Calculated properties

| crystal | symmetry | system | theory | remark | result | experimental value |
|---|---|---|---|---|---|---|
| YCoRuGe2 | I-4m2 | (100) surface, 4.0 Å film | rev-vdW-DF2 | doubtful | net magnetization 0.1 μB/atom | - |
| ordered Fe2GaSn0.5Ge0.5 | I4/mmm | - | MACE-MPA-0 (machine-learned potential) | doubtful: it relaxed to a cell whose proportions differ from the given one's by over 8% | mean atomic volume 13 A^3/atom | - |
| B1 Cu1 Ti1 | Cmcm | point defect Ga_B, 1 of 10 replaced | r2SCAN | - | N(E) within ~0.4 eV of E_F 0.318 states/eV per atom | - |
| Ag8 Sc1 | I4/mmm | - | r²SCAN+SOC | - | mean atomic volume 18 A^3/atom | - |
| Ge1 Sn2 Te4 | C2/m | - | PBEsol | - | length of lattice vector a 15.85 Å; b 4.118 Å; unit-cell parameter c 7.255 Å; mass density 6.457 g/cc; nearest-neighbor distance averaged over all atoms 2.937 Å; lattice parameter β (conventional cell) 117.0 ° | - |
| γ-TeO2 | - | point defect Co_Te, 1 of 8 replaced | PBEsol+SOC | - | total spin moment per cell 4.989 μ_B; largest local magnetic moment (spin contribution) 2.924 μ_B; maximum absolute m_orb over all atomic sites 0.049 μ_B | - |
| Ca1 Cs2 Se4 Zn2 | C2/m | - | r2SCAN | doubtful | hole effective mass m_h* harmonically averaged over directions 0.700 m0 | - |
| Mn1 Te6 Ti2 | - | point defect Mn_Te^{×} (next to 2 Mn and 1 Ti) in a sheet, 27-atom supercell | PBEsol | - | thickness between the outermost atoms 3.637 Å; average outward movement of the atoms coordinating the defect site 0.284 Å; greatest distance moved by any host atom 0.371 Å | - |
| C1 Ge2 Si3 | Cm | point defect V_Si^{×} (site 3 of 3), 36-atom supercell, referenced to the pure elements | HSE06 | doubtful: it includes the strain energy of another functional's geometry | formation enthalpy 3.7 eV | - |
| Pd8AuSn6 | R-3 | - | MS1 | - | N(E) within ~0.4 eV of E_F 0.380 states/eV per atom | - |
| Ca2 In1 Ir2 Sn3(010) surface | Cm | 4.3 Å thin film | PBEsol | - | N(E) within ~0.2 eV of E_F 0.607 states/eV per atom | - |
| Cu1 Ge1 Tb1 | P63mc | - | HSE06 | - | net magnetization 2.0 μB/atom | - |
| ordered RbSr0.5Ca0.5As | P-4m2 | point defect S_As, 1 of 8 replaced | HSE06 | - | calculated max. energy gap near E_F 1.351 eV; calculated electronic gap between occupied and empty levels 0.000 eV | - |
| orthorhombic AgCNS | Pnnm | - | r²SCAN+rVV10 | - | calculated max. energy gap near E_F 2.735 eV; calculated electronic gap between occupied and empty levels 2.735 eV | AgCNS (C2/c): band gap 3.4 eV (powder, nanostructure, diffuse reflectance) |
| Al4 Ga1 In1 Sb6 | Pm | point defect Tl_In, 1 of 4 replaced | r2SCAN | - | energy of substitution 0.7 eV | - |
| O1 Si1 Zr3 | Cmcm | point defect Pb_Zr (site 2 of 2), dopant: Pb, 5.56% | HISS | - | N(E) within ~0.4 eV of E_F 0.314 states/eV per atom | - |
| Ba1 Cu1 Ni1 O5 Y1 | P4mm | point defect Ag_Cu, 1 of 4 replaced | r2SCAN | doubtful | energy of substitution 0.6 eV | - |
| Ga1 Pd2 Sr2(100) surface | Immm | 8.6 Å thin film | LDA+SOC | - | N(E) within ~0.2 eV of E_F 0.655 states/eV per atom | - |
| C5 Ti3 V1 W1 | R3m | point defect B_C (site 4 of 5), 1 of 20 replaced | r2SCAN | - | energy of substitution -0.3 eV | - |
| Ag1 Hf1 Ta1(110) surface | P4/nmm | 14.4 Å thin film | r2SCAN | - | calculated band gap E_g 0.0 eV | - |
| Ga1 Ir2 Zn1 | Fm-3m | point defect In_Ga, 1 of 8 replaced | optB88-vdW | doubtful: it includes the strain energy of another functional's geometry | energy of substitution 1.1 eV | - |
| BaP2O4H4 | Ccce | Cl substituting for O, 1 in 16 | SevenNet-l3i5+D3(BJ) (machine-learned potential) | - | energy of substitution 2.2 eV | - |
| Cu1 Sr2(100) surface | I4/mcm | 11.4 Å thin film | r2SCAN | doubtful: the cells may differ in a second way, such as a distortion that only some of them made, so their differences needn't come from the stated change | work function φ 2.5 eV | - |
| ordered Mg0.125Cd0.125Hg0.5Zn0.25Te | Cm | - | PBEsol | - | mean atomic volume 33 A^3/atom | - |